DFT results

monoclinic Hf2TiS6 (space group C2/m), +2% biaxial strain in the (001) plane by PBE+D3(BJ) -> computed Eg 0.31 eV
Hf2RuNi (space group P4/mmm) by LDA+SOC -> computed Eg 0.00 eV
rutile SnO2 (space group P42/mnm), +0.5% biaxial strain in the (001) plane by HSE06@PBE -> computed Eg 2.30 eV [expt.: unstrained SnO2 (tetragonal, P42/mnm): band gap = 3.6 eV]
monoclinic Y3In2Al2GaN8 (space group Cm), +2.4% uniaxial strain along [100] by PBE0+D3(BJ) -> computed Eg 2.91 eV
hexagonal HfSiC2 (space group P6_3mc) by HSE06@PBE -> computed Eg 1.75 eV
hexagonal Ga2AlN3 (space group P6_3mc), -1% biaxial strain in the (10-10) plane by HSE06@PBE -> computed Eg 3.93 eV [expt.: Ga2AlN3 (alloy, P63mc): band gap = 4.09 eV (film, photoluminescence peak)]
orthorhombic Ru2Rh (space group Cmcm), -2.4% uniaxial strain along [100] by PW91 -> computed Eg 0.00 eV
tetragonal ordered Ge0.2Si0.8C (space group I-4) by MS2 -> computed Eg 1.76 eV
tetragonal ordered KTa0.5Nb0.5O3 (space group P4/mmm), +5.4% shear strain between [001] and [100] by LDA -> computed Eg 1.55 eV [expt.: unstrained KTa0.5Nb0.5O3 (alloy): band gap = 3.6 eV]
cubic barium tin oxide by GGA-PBEsol -> computed Eg 0.79 eV [expt.: band gap = 3.1 eV (perovskite)]
Mg2ZnO3 (space group Immm), +2% biaxial strain in the (010) plane by WC -> computed Eg 2.42 eV
monoclinic ordered PbS0.25Se0.5Te0.25 (space group C2/m), +1% uniaxial strain along [010] by HSE06 -> computed Eg 0.76 eV
monoclinic tantalum diselenide (TaSe2) (space group C2/m) by r²SCAN -> computed Eg 0.00 eV [expt.: TaSe2 (2H, P63/mmc): band gap = 0 eV (a metal, no gap)]
rhombohedral TlGaSSe (space group R3m) by GGA-PBE -> computed Eg 0.00 eV
tetragonal Ba2HfO4 (space group I4/mmm) by HSE06 -> computed Eg 4.97 eV
rhombohedral ordered In0.5GaAl0.5O3 (space group R3), -2.4% biaxial strain in the (0001) plane by revTPSS -> computed Eg 2.94 eV
cubic ordered Sn0.125Si0.875 (space group P-43m), -0.5% biaxial strain in the (001) plane by MS2 -> computed Eg 0.58 eV
Ga5AlN2P4 (space group Cm), -1% uniaxial strain along [010] by HSE06@PBE -> computed Eg 1.03 eV
tetragonal CaHf2W2S6 (space group P4/mmm) by revPBE -> computed Eg 0.00 eV
orthorhombic TaSi (space group Cmmm) by AM05 -> computed Eg 0.00 eV
beta-tin (space group I4_1/amd), at 3 GPa by r²SCAN -> computed Eg 0.00 eV [expt.: Sn (I41/amd) at ambient pressure: band gap = 0 eV (a metal, no gap)]
GeSb2STe3, sheet, +1.5% uniaxial strain in its plane, at right angles to a shortest lattice vector by HSE03 -> computed Eg 0.50 eV
cubic calcium hydride (CaH2) (space group Fm-3m), at 4.5 GPa by TASK -> computed Eg 1.62 eV
monoclinic ordered Sc0.25Ga0.25Al0.5N (space group Cm) by LDA -> computed Eg 3.05 eV